RPBE predicts that rock-salt KBr (Fm-3m) has an elastic constant C33 of 21.9 GPa, an elastic constant C44 of 5.3 GPa and an elastic constant C66 of 5.3 GPa. As measured, it has a C44 of 5 GPa (NaCl type, single crystal). vdW-DF2 predicts that tetragonal MoSi2 has an elastic constant C33 of 402 GPa, an elastic constant C44 of 159 GPa and an elastic constant C66 of 156 GPa. Experiment gives it a C33 of 514.5 GPa, a C44 of 207 GPa (C11b, single crystal, 0 K values) and a C66 of 193.6 GPa. rev-vdW-DF2 gives MnV2O4 (Fd-3m) an elastic constant C33 of 226 GPa, an elastic constant C44 of 44.6 GPa and an elastic constant C66 of 44.6 GPa. optB88-vdW predicts that monoclinic Ca4LaO(BO3)3 (Cm, monoclinic) has an elastic constant C33 of 156 GPa, an elastic constant C44 of 31.3 GPa and an elastic constant C66 of 46.8 GPa. vdW-DF2 predicts that 2H-MoSe2 (P63/mmc) has an elastic constant C33 of 36.1 GPa, an elastic constant C44 of 6.8 GPa and an elastic constant C66 of 47.8 GPa. Experiment gives it a C33 of 54.9 GPa (femtosecond pump-probe), a C44 of 17.75 GPa (Raman spectroscopy) and a C66 of 71 GPa (single crystal, micro-Brillouin light scattering). BLYP gives monoclinic ZrO2 an elastic constant C33 of 271 GPa, an elastic constant C44 of 64.6 GPa and an elastic constant C66 of 106 GPa. LDA predicts that rock-salt NbC has an elastic constant C33 of 749 GPa, an elastic constant C44 of 181 GPa and an elastic constant C66 of 181 GPa. As measured, NbC (Fm-3m) has a C44 of 150 GPa (rock salt, single crystal). PBE gives monoclinic CaSi2O5 an elastic constant C33 of 339 GPa, an elastic constant C44 of 33.5 GPa and an elastic constant C66 of 89.1 GPa. MS2 gives ZnO an elastic constant C33 of 220 GPa, an elastic constant C44 of 36.8 GPa and an elastic constant C66 of 41.6 GPa. Measurements on it find a C33 of 210.9 GPa (zincite, single crystal, 298 K), a C44 of 42.5 GPa (hexagonal, single crystal, 293 K) and a C66 of 44.29 GPa (wurtzite). PBE predicts that Co3Al2Si3O12 garnet has an elastic constant C33 of 267 GPa, an elastic constant C44 of 76.5 GPa and an elastic constant C66 of 76.5 GPa. BEEF-vdW gives tetragonal EuIrGe3 (I4mm, tetragonal) an elastic constant C33 of 144 GPa, an elastic constant C44 of 35.5 GPa and an elastic constant C66 of 38.4 GPa. HSEsol predicts that galaxite (MnAl2O4) has an elastic constant C33 of 287 GPa, an elastic constant C44 of 114 GPa and an elastic constant C66 of 114 GPa. Measurements on it find a C44 of 124.9 GPa (single crystal, Brillouin scattering).